Simulation summary

Al8Cr5 (I4/m, #87) by DFT (r2SCAN) => volume 15 Å³/atom [measured: Al8Cr5 (R3m): volume 14.25 Å³/atom (diffraction)]
Ac3BC2N(010) surface (Cmcm, #63) by DFT (r2SCAN) => surface energy 0.7 J/m2
Ir2NbGa (P4/nmm) by DFT (r2SCAN) => volume 15 Å³/atom
ScHfN2 (R-3m) by DFT (r2SCAN) => density 9.10 g/cm³, energy above competing phases -3 meV/atom, cohesive energy 7.10 eV/atom, states at Fermi level 0.22 per eV per atom
CN2Re5Tc2 (P-6m2, #187) by DFT (r2SCAN) => formation energy -0.1 eV/atom
chalcopyrite AlAs2Ga (I-42d, #122) by r²SCAN+rVV10 => shear modulus 46 GPa, Young's modulus 115 GPa
AlRe4Ta3(112) surface (I4/mmm, #139) by DFT (r2SCAN) => work function 4.5 eV
K4Mo2O12TlV (P-3, #147) by DFT (r2SCAN) => magnetic moment 0.0 μB/atom
CuIn2KS4 (I-42m, #121) by r²SCAN+rVV10 => magnetic moment 0.0 μB/atom
NiO6V3 (Ia-3, #206) by DFT (r2SCAN) => density 5.10 g/cm³, energy above competing phases 41 meV/atom, cohesive energy 5.92 eV/atom, states at Fermi level 0.52 per eV per atom
Al15WO24 (R32) by DFT (r2SCAN) => calculated band gap 2.4 eV
Pb3Ru3O10 (P23) by DFT (r2SCAN) => magnetic moment 0.0 μB/atom